Simulation summary

Ni5Si (space group Cmmm), -0.8% biaxial strain in the (001) plane
functional: PBEsol
a: 3.474 Å
lattice parameter b: 10.15 Å
lattice constant c: 3.517 Å
volumetric mass density: 8.610 g cm⁻³
average nearest-neighbor distance ⟨d_NN⟩: 2.412 Å
minimum first-shell distance around Si: 2.404 Å

Mo3WO12 (space group Cm)
functional: r²SCAN+rVV10
a: 7.732 Å
lattice parameter b: 7.406 Å
lattice constant c: 7.203 Å
volumetric mass density: 5.612 g cm⁻³
average nearest-neighbor distance ⟨d_NN⟩: 1.767 Å
lattice angle β of the conventional cell: 107.8 degrees

MgMn4Se2Te3 (space group I-4m2), spins ferromagnetic
functional: r2SCAN
a: 4.406 Å
lattice constant c: 30.76 Å
volumetric mass density: 4.365 g cm⁻³
average nearest-neighbor distance ⟨d_NN⟩: 2.655 Å

Mg4Hg2STe5 (space group P3m1), at 3 GPa
functional: r2SCAN
a: 4.102 Å
lattice constant c: 20.23 Å
volumetric mass density: 6.580 g cm⁻³
average nearest-neighbor distance ⟨d_NN⟩: 2.867 Å
minimum first-shell distance around Te: 2.900 Å
d_max from Te to its first coordination shell: 3.021 Å

FeAlSi2 (space group Cmcm)
functional: r2SCAN
a: 3.478 Å
lattice parameter b: 8.324 Å
lattice constant c: 7.070 Å
volumetric mass density: 4.510 g cm⁻³
average nearest-neighbor distance ⟨d_NN⟩: 2.350 Å
minimum first-shell distance around Al: 2.355 Å

B1 strontium oxide
functional: r2SCAN
a: 5.170 Å
volumetric mass density: 4.982 g cm⁻³
average nearest-neighbor distance ⟨d_NN⟩: 2.585 Å
lab value: a = 5.14 Å, density 5.1 g/cm³ (cubic, 298 K)

BF2 (space group P2_1/c)
functional: HSE06+D3
a: 4.769 Å
lattice parameter b: 6.545 Å
lattice constant c: 6.355 Å
volumetric mass density: 1.979 g cm⁻³
average nearest-neighbor distance ⟨d_NN⟩: 1.322 Å
lattice angle β of the conventional cell: 124.3 degrees
lab value: a = 4.826 Å (single crystal, single-crystal X-ray diffraction, on the paper's own axes), density 1.92 g/cm³ (monoclinic, calculated from crystal structure)

PdNiSn (space group P-62m)
functional: r2SCAN
a: 7.094 Å
lattice constant c: 3.216 Å
volumetric mass density: 10.09 g cm⁻³
average nearest-neighbor distance ⟨d_NN⟩: 2.596 Å

Zr3TiO8 (space group P-43m)
functional: HSE06
a: 5.063 Å
volumetric mass density: 5.751 g cm⁻³
average nearest-neighbor distance ⟨d_NN⟩: 1.994 Å
minimum first-shell distance around O: 1.850 Å
d_max from O to its first coordination shell: 2.096 Å

CuInSb (space group I4mm)
functional: r²SCAN+D3(BJ)
a: 3.144 Å
lattice constant c: 12.69 Å
volumetric mass density: 7.944 g cm⁻³
average nearest-neighbor distance ⟨d_NN⟩: 2.824 Å

NiSi2P3 (space group Imm2), -1.5% uniaxial strain along [001]
functional: r2SCAN
a: 3.523 Å
lattice parameter b: 11.12 Å
lattice constant c: 5.206 Å
volumetric mass density: 3.383 g cm⁻³
average nearest-neighbor distance ⟨d_NN⟩: 2.201 Å
minimum first-shell distance around Si: 2.240 Å
lab value: NiSi2P3 (Imm2): a = 3.505, b = 11.071, c = 5.307 Å (X-ray diffraction, on the paper's own axes)

Nb3Ir (space group Pm-3n)
functional: r2SCAN
a: 5.147 Å
volumetric mass density: 11.47 g cm⁻³
average nearest-neighbor distance ⟨d_NN⟩: 2.649 Å
lab value: a = 5.139 Å (A15), density 11.52 g/cm³